Calculated properties

Calculations on Pb3MgS4 (lead magnesium sulfide) in Pmm2, No. 25 with r2SCAN meta-GGA yield an average volume per atom of 25 Å^3/atom.
Calculations on V2SiGe in Fm-3m, No. 225 (at 12 gigapascals) with r2SCAN meta-GGA yield an average volume per atom of 13 Å^3/atom.
With HSE06 hybrid DFT, we obtain for the Ag-Al compound Ag8Al in I4/mmm, No. 139 an average volume per atom of 17 Å^3/atom.
With CHGNet 0.3.0 (machine-learned potential), we obtain for the Ni-Pt-Cu compound Ni3PtCu in R3m, No. 160 (at 2.5 gigapascals) an average volume per atom of 12 Å^3/atom.
Calculations on UWN4 in P4/mmm with r2SCAN meta-GGA yield an average volume per atom of 11 Å^3/atom.
With DFT-LDA, we obtain for Sn5TeSe4 in C2/m, No. 12 (at 3 gigapascals) an average volume per atom of 26 Å^3/atom.
With rev-vdW-DF2, we obtain for WTa2S4Se2 in P-6m2, No. 187 (-4.5% equibiaxial strain in (0001)) an average volume per atom of 19 Å^3/atom.
Measurements on WC (P-6m2) find a volume of 10.38 Å³/atom (300 K, diffraction). With HSE06 hybrid DFT, we obtain for tungsten carbide (WC) in P6_3/mmc, No. 194 an average volume per atom of 10 Å^3/atom.
Measurements on unstrained FeSi2 (Cmce) find a volume of 12.54 Å³/atom (diffraction). Calculations on FeSi2 in Cmce (-1% biaxial strain in the (010) plane) with CHGNet 0.3.0+D3(BJ) (machine-learned potential) yield an average volume per atom of 12 Å^3/atom.
With HSE06 hybrid DFT, we obtain for the Nb-Pt compound Nb3Pt5 in P4/mmm, No. 123 an average volume per atom of 16 Å^3/atom.
With DFT-LDA, we obtain for Al2SeS in P-3m1, No. 164 an average volume per atom of 22 Å^3/atom.
Calculations on NaNi2BiF8 (sodium nickel bismuth fluoride) in I422, No. 97 with PBE+U yield an average volume per atom of 13 Å^3/atom.
Calculations on the W-Ni compound WNi3 in Pmmn, No. 59 with HSE06 hybrid DFT yield an average volume per atom of 11 Å^3/atom.
Calculations on the Nb-Au compound Nb8Au in I4/mmm, No. 139 (-1% equibiaxial strain in (001)) with PET-OMAD-S (machine-learned potential) yield an average volume per atom of 17 Å^3/atom.
Calculations on Ce2O2Cl5 in Cmmm, No. 65 (-1.5% equibiaxial strain in (010)) with r2SCAN meta-GGA yield an average volume per atom of 26 Å^3/atom.
Calculations on CaZrN2 (calcium zirconium nitride) in R-3m, No. 166 with DFT (PBEsol) yield an average volume per atom of 13 Å^3/atom.
With DFT (PBEsol), we obtain for Hg2Li2SrP2 (mercury lithium strontium phosphide) in R-3m, No. 166 an average volume per atom of 20 Å^3/atom.
Calculations on Rb2MgMnF6 (rubidium magnesium manganese fluoride) in Fm-3m, No. 225 (↑↓↑↓ spin stacking of (111) planes) with DFT (PBEsol) yield an average volume per atom of 14 Å^3/atom.
Calculations on the Pd-Al compound Pd8Al in I4/mmm, No. 139 with r2SCAN meta-GGA yield an average volume per atom of 15 Å^3/atom.
In experiments on C24H20ClNO2S2 (P-1), the volume is 10.91 Å³/atom (150 K, diffraction). Calculations on C24H20ClNO2S2 in P-1 with rVV10 yield an average volume per atom of 10 Å^3/atom.
With WC, we obtain for In4SnC2S in P-6m2, No. 187 an average volume per atom of 19 Å^3/atom.
Calculations on Ga5Al3P8 in Amm2 (-2% uniaxial strain along [001]) with MACE-MPA-0 (machine-learned potential) yield an average volume per atom of 21 Å^3/atom.
Calculations on LaYSn2Sb2O12 in P31m, No. 157 (+0.75% equibiaxial strain in (0001)) with r2SCAN meta-GGA yield an average volume per atom of 14 Å^3/atom.
With r2SCAN meta-GGA, we obtain for hafnium titanate (HfTiO4) in P2_12_12_1, No. 19 an average volume per atom of 12 Å^3/atom.
With SOGGA11, we obtain for Ta4Mo3 in C2/m (+1% biaxial strain in the (001) plane) an average volume per atom of 17 Å^3/atom.
Calculations on Rb2MnI4 (rubidium manganese iodide) in I4/mmm, No. 139 with DFT-LDA (remark: not the ground state) yield an average volume per atom of 39 Å^3/atom.
Calculations on Li6TaBiO8 (lithium tantalum bismuth oxide) in Fmm2, No. 42 (-3% [010] uniaxial strain) with r²SCAN+SOC yield an average volume per atom of 10 Å^3/atom.
Calculations on Nb4Ga3 in I4/mmm with PET-OMat-S (machine-learned potential) yield an average volume per atom of 17 Å^3/atom.
Experimentally, unstrained HfSiO4 (I41/amd) has a volume of 10.73 Å³/atom (diffraction). Calculations on hafnium silicate (HfSiO4) in Cmmm, No. 65 (-1.2% equibiaxial strain in (010)) with DFT (PBEsol) yield an average volume per atom of 10 Å^3/atom.
Calculations on Cs2CdSnTeSe3 in Cm, No. 8 with HSE06 hybrid DFT yield an average volume per atom of 36 Å^3/atom.
Calculations on the Fe-Co-Pd compound FeCo3Pd3 in R3m, No. 160 with EAM (force field) yield an average volume per atom of 13 Å^3/atom.
Calculations on BaPd2Sb2 (barium palladium antimonide) in I4/mmm, No. 139 (+3.6% [100] uniaxial strain) with MS-B86bl yield an average volume per atom of 25 Å^3/atom.